Simulation summary

Compound; Symmetry; measured; Method; Remark; ΔH_f [eV atom⁻¹]
W2MoCrN4; P-3m1; -; r²SCAN+rVV10; doubtful: it includes the strain energy of another functional's geometry; -0.53
Cd4OSb2; No. 139; -; SevenNet-l3i5 (machine-learned potential); doubtful: it relaxed to a cell whose proportions differ from the given one's by over 8%; -0.19
Ba3O7Ru2; No. 139; -; PBE; -; -1.92
Ag2MnS4Sn; No. 121; -; MACE-MPA-0 (machine-learned potential); -; -0.35
NbO4Ti; No. 51; -; SCAN; doubtful: it includes the strain energy of another functional's geometry; -2.98
InTe; No. 160; InTe (I4/mcm): formation enthalpy = -0.369 eV/atom (298.15 K, direct synthesis in a calorimetric bomb); PBE+D3(BJ); -; -0.27
Cu4Eu3Ga7; No. 12; -; PBE+U; -; -0.32
BInP2; No. 156; -; PBEsol; -; 0.15
HgTe2Zn; No. 156; -; SevenNet-l3i5 (machine-learned potential); -; -0.30
Gd2NiAl3; P63/mmc; -; PBE+U; -; -0.50
HfS4Ti; No. 141; -; WC; doubtful: it includes the strain energy of another functional's geometry; -1.23
YFe3AlSi; P63/mmc; -; PBE; -; -0.41